DFT results

At the hybrid DFT (HSE06) level, half-Heusler ScRhTe shows a calculated least direct gap of 1.07 eV.
According to DFT (r2SCAN), ZnIn2Ga2O7 (P63mc) has a shear modulus of 71 GPa and a Young's modulus of 188 GPa.
At the DFT (r2SCAN) level, Nd3Ag4Si4 (Immm) shows a formation energy of -0.54 eV per atom.
At the DFT (PBE) level, TaMoN (P4/nmm) shows a volume of 12.5 Å³ per atom. Measurements on TaMoN (P4/nmm) find a volume of 12.34 Å³/atom (diffraction).
At the VASP (LDA) level, Si knocked out of GaSb at −2% strain shows a displacement threshold of 5.68 eV, a barrier against return of 0.667 eV and a pair's relaxation volume of -13.9 Å³.
At the r²SCAN+rVV10 level, SrScSb (P4/nmm) shows a density of 4.72 g/cm³, a cohesive energy of 3.94 eV/atom and a states at Fermi level of 0.618 per eV per atom.
At the DFT (r2SCAN) level, Li2MgPb (F-43m) shows a net magnetic moment of 0.00 μB per atom.
At the r²SCAN+rVV10 level, CaPdH2 (101) (P4/mmm) (another cut) shows a surface energy of 0.91 J/m².
According to our DFT code (PBEsol), the (001)-oriented silicon surface with 1 P and 1 H as extra atoms (structure no. 467908) has an energy from the start of -1.99 eV.
According to VASP (PBE), Ag/Pd(100) (ε = +2%, T = 280 K, F = 0.5 ML/s) has a terrace barrier of 0.507 eV, a descent barrier of 0.491 eV, a log10 of the islands per cm² of 13.04, a seed left bare at 1 ML of 19.4 % and an atoms swapped into the seed of 0.0 %.
According to DFT (r2SCAN), A15 Nb3Si has a net magnetic moment of 0.00 μB per atom.
At the DD-r²SCANH with spin-orbit coupling level, sodium tetrafluoroantimonate (NaSbF4) (P21/c) shows a calculated band gap of 7.72 eV.